DFT results

Compound	Symmetry	System	Functional	Formation enthalpy [eV per atom]	lab value
trigonal TaW2	P-3m1	-	r2SCAN	-0.09	-
hexagonal FeRu2Be3	P63/mmc	-	r2SCAN	-0.17	-
monoclinic Rh11Pt7B2	Pm	-	r2SCAN	-0.09	-
hexagonal Li3EuAg2	P6/mmm	-	PBE	-0.21	-
tetragonal KLiMgAs2	I-4m2	-	r²SCAN+rVV10	-0.70	-
Dy3InN	Pm-3m	-	PBE	-1.00	-
rhombohedral Pb2ZnWO6	R3	-	HSE06	-1.58	-
trigonal HBO2	P31	-	r2SCAN	-1.91	HBO2 (phase not stated): formation enthalpy -804.6 kJ/mol, or -2.085 eV/atom (298 K)
Co3BeP2	P21	no spin	r2SCAN	-0.34	-
Cd2P6O17	P21/c	-	r²SCAN+rVV10	-2.19	-
LuCl3	Pnma	-	r²SCAN+D4	-2.55	LuCl3 (C2/m): formation enthalpy -227.8 kcal/mol (298 K, solution calorimetry)
Sm4PtCd	F-43m	-	r2SCAN	-0.64	-
monoclinic Ra2LaTaO6	C2/m	-	HSE06	-3.12	-
trigonal Ca8Ni	P-3m1	-	PBE	-0.04	-
tetragonal MnFe3	P4/mmm	-	r2SCAN	0.08	-
CaCu2TeBr2	P-3m1	-	HSEsol	-1.20	-
trigonal KAlW2O8	P-3m1	-	r2SCAN	-2.55	-
monoclinic AgPbAuS2	C2/c	-	r²SCAN+rVV10	-0.30	-
rhombohedral MnFeVTe3	R3m	-	PBE	-0.02	-
orthorhombic Li2CuO2	Immm	-	r2SCAN	-1.54	formation enthalpy -780.6 kJ/mol (powder, 298 K, HCl solution calorimetry at room temperature)
triclinic BiAl2AsO6	P-1	-	r²SCAN+rVV10	-2.34	-
orthorhombic Br2·H2O	Cmcm	-	r²SCAN+rVV10	-0.57	-
rhombohedral Rh2S3	R-3c	-	r2SCAN	-0.63	Rh2S3 (Pbcn): formation enthalpy -260 kJ/mol (298 K, thermochemical tables)
trigonal NiVCl6	P-31m	-	r²SCAN+U	-1.11	-